Computed values

Ga$_{2}$Pb$_{2}$S$_{5}$ [#164] / LDA / density of states within about 0.2 eV of the Fermi energy 0.085 states/eV per atom / elastic stiffness constant C$_{11}$ 25.00 GPa / elastic stiffness constant C$_{12}$ 116.1 GPa / elastic stiffness constant C$_{13}$ 31.80 GPa / elastic stiffness constant C$_{33}$ 65.56 GPa / elastic stiffness constant C$_{44}$ 5.46 GPa
RhHfSi [#189] / GGA-PBEsol / density of states within about 0.2 eV of the Fermi energy 0.602 states/eV per atom
SnInAg$_{6}$ [#123], +1.5% (001) biaxial strain / GGA-PBE (remark: doubtful) / density of states within about 0.2 eV of the Fermi energy 0.327 states/eV per atom / strain-induced change in total energy 0.588 meV/atom
TiNbMoSi6 [P2] / WC / density of states within about 0.2 eV of the Fermi energy 0.336 states/eV per atom
NiAs-type MoN [#194], +0.75% [1-100] uniaxial strain / PW91 / density of states within about 0.2 eV of the Fermi energy 0.465 states/eV per atom / average Fermi velocity 6.955 10⁵ m/s
PbMg$_{2}$Sr [#123] / GGA-PBEsol / density of states within about 0.2 eV of the Fermi energy 0.512 states/eV per atom / average Fermi velocity 6.414 10⁵ m/s
A15 V$_{3}$Si [#223] / WC / density of states within about 0.2 eV of the Fermi energy 1.545 states/eV per atom
CaS$_{3}$ [#25], pressure: 0.5 GPa / GGA-PBEsol (remark: doubtful) / density of states within about 0.2 eV of the Fermi energy 0.158 states/eV per atom
WAsI [#187] / revPBE / density of states within about 0.2 eV of the Fermi energy 0.767 states/eV per atom
RhLi [#187] / PBE+rVV10L / density of states within about 0.2 eV of the Fermi energy 0.789 states/eV per atom / average Fermi velocity 4.257 10⁵ m/s
CrCdTe$_{2}$ [#160] / GGA-PBEsol / density of states within about 0.2 eV of the Fermi energy 0.497 states/eV per atom / average Fermi velocity 3.578 10⁵ m/s / spin polarization near E$_{F}$ 100 % / maximum atom-resolved spin moment 3.627 μ_B
cubic PbBaO$_{3}$ / r²SCAN (remark: doubtful) / density of states within about 0.2 eV of the Fermi energy 0.064 states/eV per atom
PtSrBaO$_{4}$ [#107] / LAK (remark: doubtful) / density of states within about 0.2 eV of the Fermi energy 0.078 states/eV per atom
CoNi2RhAl4 [Pmmm] / GGA-PBEsol / density of states within about 0.2 eV of the Fermi energy 0.512 states/eV per atom
hexagonal FeGe [P6/mmm] / optB88-vdW / density of states within about 0.2 eV of the Fermi energy 0.810 states/eV per atom / spin polarization near E$_{F}$ -45.47 % / maximum atom-resolved spin moment 1.447 μ_B; vs experimental value: ordered moment = 1.5 μB (B35-type hexagonal kagome (CoSn type), single crystal, for Fe, neutron scattering)
Ni$_{2}$Co$_{3}$Fe$_{5}$ [#65], +1% (001) biaxial strain / GGA-PBEsol / density of states within about 0.2 eV of the Fermi energy 1.066 states/eV per atom / spin polarization near E$_{F}$ -51.66 % / maximum atom-resolved spin moment 2.548 μ_B / strain-induced change in total energy 0.082 meV/atom / ⟨σ$_{∥}$⟩ (tension positive) 0.044 GPa